Computed values

GaAlAsSb (P3m1)
functional: TPSSh
calculated direct gap E$_{g}$,dir: 0.945 eV

CuPt-ordered Ga2PAs (R3m), +1% biaxial strain in the (0001) plane
functional: HSE06
calculated direct gap E$_{g}$,dir: 1.756 eV
experiment: GaP0.5As0.5 (alloy, F-43m): smallest direct gap = 2.04 eV (polycrystal, 1e+17 carriers per cm³, 300 K, electroreflectance)

ZrNH (F$\bar{4}$3m)
functional: revPBE0
calculated direct gap E$_{g}$,dir: 3.645 eV

In$_{3}$VO$_{4}$ (Imm2)
functional: HISS
calculated direct gap E$_{g}$,dir: 1.763 eV
direction-averaged hole mass m$_{h}$ (harmonic mean): 0.323 mₑ

InPS4 (I222)
functional: GLLB-SC
calculated direct gap E$_{g}$,dir: 3.893 eV
experiment: InPS4 (I-4): band gap = 3.44 eV

LiBiTe$_{2}$ (R$\bar{3}$m)
functional: HSE06
calculated direct gap E$_{g}$,dir: 1.619 eV

zinc metagermanate (Amm2), under uniaxial strain of +2% in the [010] direction
functional: HSEsol
calculated direct gap E$_{g}$,dir: 3.202 eV

CsAgO2 (C2/c)
functional: HSEsol+SOC
calculated direct gap E$_{g}$,dir: 3.248 eV

Pb$_{2}$CdSe$_{3}$ (P$\bar{3}$m1)
functional: PBEsol0
calculated direct gap E$_{g}$,dir: 1.349 eV

Hg₂PbTeSSe (P2₁, No. 4), on the lattice of CdHg2TeSSe
functional: HSE06
calculated direct gap E$_{g}$,dir: 1.729 eV

tetragonal PTO (P4mm), +0.75% shear deformation between [001] and [100]
functional: r2SCAN
calculated direct gap E$_{g}$,dir: 3.153 eV

tetrarooseveltite (bismuth(III) arsenate)
functional: HSE06
calculated direct gap E$_{g}$,dir: 4.568 eV

MgZn5O6 (P-3m1), -0.5% uniaxial strain along [0001]
functional: HSE06
calculated direct gap E$_{g}$,dir: 3.166 eV

SnHfS$_{2}$Se$_{2}$ (P3m1)
functional: HISS
calculated direct gap E$_{g}$,dir: 2.236 eV

HfTiS4 (P-3m1)
functional: LDA+U
calculated direct gap E$_{g}$,dir: 0.659 eV

Al$_{2}$BAs$_{3}$ (P3m1), 1.5 GPa
functional: LDA
calculated direct gap E$_{g}$,dir: 0.486 eV

Ga$_{5}$NAs$_{4}$ (I$\bar{4}$m2)
functional: MS-PBEl
remark: doubtful: the gap is so narrow that the bands may be crossed or inverted
calculated direct gap E$_{g}$,dir: 0.038 eV

aluminium phosphate (P2$_{1}$), +2.4% (001) biaxial strain
functional: HSE06
calculated direct gap E$_{g}$,dir: 7.262 eV
energy relative to the unstrained structure: 1.659 meV atom⁻¹
avg. in-plane stress (+ = tension): 0.787 GPa

Al$_{4}$P$_{3}$As (Amm2), -4.5% (010) biaxial strain
functional: HSE06
calculated direct gap E$_{g}$,dir: 1.252 eV

NaZn2GaO4 (I-42m)
functional: HSE06
calculated direct gap E$_{g}$,dir: 3.346 eV

thortveitite-type cadmium pyrovanadate
functional: M08-SO
calculated direct gap E$_{g}$,dir: 7.397 eV

SnSi$_{3}$ (P3m1)
functional: TASK
calculated direct gap E$_{g}$,dir: 0.787 eV

CaZnSi2N4 (I-4)
functional: HSE06
calculated direct gap E$_{g}$,dir: 4.507 eV

Na$_{3}$InI$_{2}$Cl$_{4}$ (P$\bar{1}$), +3% (001) biaxial strain
functional: HSE06
calculated direct gap E$_{g}$,dir: 3.113 eV
energy relative to the unstrained structure: 4.129 meV atom⁻¹
avg. in-plane stress (+ = tension): 0.692 GPa

h-boron nitride, under uniaxial strain of +1% in the [11$\bar{2}$0] direction
functional: DD-RSH-CAM
calculated direct gap E$_{g}$,dir: 7.009 eV
experiment: BN (hexagonal (layered), P63/mmc): smallest direct gap = 6.42 eV (film, 300 K, photocurrent excitation spectroscopy)

Rb$_{3}$RhH$_{6}$ (Fm$\bar{3}$m)
functional: HISS+SOC
calculated direct gap E$_{g}$,dir: 5.175 eV

K2NiF4-type Ca2SiO4 (I4/mmm), +3% biaxial strain in the (100) plane, other dimensions held
functional: ωB97X
calculated direct gap E$_{g}$,dir: 11.88 eV

potassium hydrogen sulfide (Cmcm)
functional: r2SCANh
calculated direct gap E$_{g}$,dir: 4.323 eV

SrYAgSe$_{3}$ (Cmcm)
functional: BEEF-vdW
calculated direct gap E$_{g}$,dir: 1.765 eV

K$_{4}$TeSe (P4/mmm)
functional: LDA (VWN)
calculated direct gap E$_{g}$,dir: 1.840 eV

CuAuCdGeS$_{3}$Te (P1)
functional: r2SCAN+D3(BJ)
calculated direct gap E$_{g}$,dir: 0.810 eV

B$_{4}$N$_{2}$PAs (R3m), ε = +2.4% along [11$\bar{2}$0], all other strain components zero
functional: LDA
remark: doubtful: the gap is so narrow that the bands may be crossed or inverted
calculated direct gap E$_{g}$,dir: 0.666 eV